Computed values

Formula & Space group & Case & measured & Theory & Remark & Result \\
\hline
MgYZr$_2$C & P4/mmm, No. 123 & - & - & PBEsol & - & cell volume per atom 20.4 Å^3/atom \\
CsClF$_6$ & R-3m, No. 166 & - & - & HISS & - & bulk elastic modulus 9 GPa \\
GaAl$_2$N$_3$ & P6$_3$mc, No. 186 & - & - & PET-OMat-S (machine-learned potential) & - & orientation-averaged phonon thermal conductivity at room temperature 136.1 W/(m K); lattice thermal conductivity κ$_⊥$ (normal to c) at room temperature 158.7 W/(m K); phonon thermal conductivity along the c-axis at room temperature 90.95 W/(m K); average lattice thermal conductivity of the isotopically pure crystal at room temperature 142.8 W/(m K) \\
SnVS$_4$ & P2/m, No. 10 & - & - & rVV10 & - & bulk elastic modulus 43 GPa \\
Cs$_2$RbRhCl$_6$ & Fm-3m, No. 225 & - & - & PET-OMAD-S+D3(BJ) (machine-learned potential) & - & cell volume per atom 29.1 Å^3/atom \\
AgAlO$_2$ & P3m1, No. 156 & - & AgAlO2 (Pna21): band gap = 2.95 eV (powder) & LDA & - & theoretical bandgap energy 1.23 eV \\
Bi$_2$Ge$_2$O$_7$ & C2/m, No. 12 & under 12 GPa & - & evGW0@PBEsol & - & theoretical direct band gap 3.663 eV \\
ordered SnS$_{1.5}$Te$_{0.5}$ & Pmn2$_1$, No. 31 & - & - & HSE06+D3(BJ) & - & theoretical bandgap energy 0.30 eV \\
InGa$_6$As$_5$Sb$_2$ & Imm2, No. 44 & under 3 GPa & - & r²SCAN & without LO-TO splitting & ω$_{max}$(Γ) 278 1/cm \\
AgAu$_5$In$_2$ & I4/mmm, No. 139 & - & - & PBEsol & doubtful: the cell and its end members may not have kept one structure & mixing energy relative to Ag$_3$In and Au$_3$In in the Pm-3m structure -18.21 meV per atom \\
InGa$_4$P$_2$As$_3$ & R3m, No. 160 & - & - & HSE06 & - & cell volume per atom 23.0 Å^3/atom \\
Ni$_2$PdSi$_2$ & P4/mbm, No. 127 & - & - & PBEsol & without LO-TO splitting & ω$_{max}$(Γ) 423 1/cm \\
In$_2$GaAl$_3$P$_6$ & P31m, No. 157 & - & - & HSE06 & - & cell volume per atom 22.1 Å^3/atom \\
Mg$_4$LaCd & P4/mmm, No. 123 & - & - & MACE-MPA-0 (machine-learned potential) & - & isotropic shear modulus μ (Hill approximation) 14.70 GPa; isotropic Young's modulus in the Voigt–Reuss–Hill (VRH) scheme 38.86 GPa; stiffness matrix element C11 39.57 GPa; stiffness matrix element C12 31.82 GPa; stiffness matrix element C13 34.31 GPa; stiffness matrix element C33 54.84 GPa \\
Heusler ZrRu$_2$Sn & - & - & - & LDA & - & electronic density of states near the Fermi level (within about 0.2 eV) 0.120 states/eV per atom \\
Ga$_2$BiAsO$_8$ & Cmmm, No. 65 & at the lattice parameters of Ga$_2$BiSbO$_8$ & - & SevenNet-0 (machine-learned potential) & without LO-TO splitting & ω$_{max}$(Γ) 647 1/cm \\
TlSbF6 & R-3 & - & - & r2SCAN+SOC & - & ΔE$_f$ -2.44 eV/atom \\
4H-SiC & - & -2.4% (0001) biaxial strain & - & EDIP (force field) & - & total energy per atom referenced to zero strain 19.72 meV per atom; direction-averaged in-plane stress σ$_{ip}$ (positive for tension) -13.07 GPa \\
Cs$_2$SrPbBi$_2$ & P-4m2, No. 115 & - & - & TASK & - & electronic density of states near the Fermi level (within about 0.2 eV) 0.164 states/eV per atom \\
GaAl$_5$P$_5$As & Cm, No. 8 & -1% (001) biaxial strain & - & r²SCAN & - & maximum first-shell bond length around arsenic 2.432 Å; ε$_⊥$ (normal to the (001) plane) 0.586 % \\
BaSrTa$_2$O$_6$ & P4/mmm, No. 123 & applied [001]–[110] shear of +3.6% & - & r²SCAN & - & mean NN distance 2.185 Å; minimum first-shell distance around Ba 2.872 Å; maximum first-shell bond length around barium 2.943 Å \\
LaSn$_2$ & I4$_1$/amd, No. 141 & - & - & r2SCAN+rVV10 & - & electronic density of states near the Fermi level (within about 0.2 eV) 0.455 states/eV per atom \\
La$_2$Pd$_2$Ge & Immm, No. 71 & - & - & MACE-MPA-0 (machine-learned potential) & without LO-TO splitting & ω$_{max}$(Γ) 146 1/cm \\
Pd$_5$SnSe$_2$ & I4/mmm, No. 139 & +1.5% (001) biaxial strain & - & rVV10 & without LO-TO splitting & ω$_{max}$(Γ) 199 1/cm \\
ordered ZrS$_{1.5}$Te$_{0.5}$ & P3m1, No. 156 & - & - & rVV10 & - & cell volume per atom 25.1 Å^3/atom \\
W$_4$V$_2$CN & P-3m1, No. 164 & - & - & MS0 & doubtful: it includes the strain energy of another functional's geometry & ΔE$_f$ 0.24 eV/atom \\
AuSbAs & P3m1, No. 156 & - & - & mBEEF & - & electronic density of states near the Fermi level (within about 0.2 eV) 0.474 states/eV per atom \\
MgGeSb2 & I-42d & - & - & HSE06 & - & theoretical bandgap energy 0.94 eV \\
NiSe & R-3m, No. 166 & - & - & r2SCAN+rVV10 & - & min. optical phonon freq. at Γ (imag. as negative) 108.8 1/cm \\
SnGeSi$_4$ & I-4m2, No. 119 & applied [110]–[001] shear of +3.6% & - & PET-OMAD-S (machine-learned potential) & - & orientation-averaged phonon thermal conductivity at room temperature 26.86 W/(m K); lattice thermal conductivity κ$_⊥$ (normal to c) at room temperature 31.14 W/(m K); phonon thermal conductivity along the c-axis at room temperature 18.30 W/(m K); average lattice thermal conductivity of the isotopically pure crystal at room temperature 29.41 W/(m K) \\
LiY2RuO6 & P21/c & - & - & HISS & not the ground state; doubtful: differences from other cells or methods may come from unequal k-meshes, smearings or other settings & largest atomic spin magnetic moment 1.939 μB \\
Zr$_2$PdP$_3$ & P-4m2, No. 115 & - & - & r2SCAN+SOC & - & electronic density of states near the Fermi level (within about 0.2 eV) 0.318 states/eV per atom \\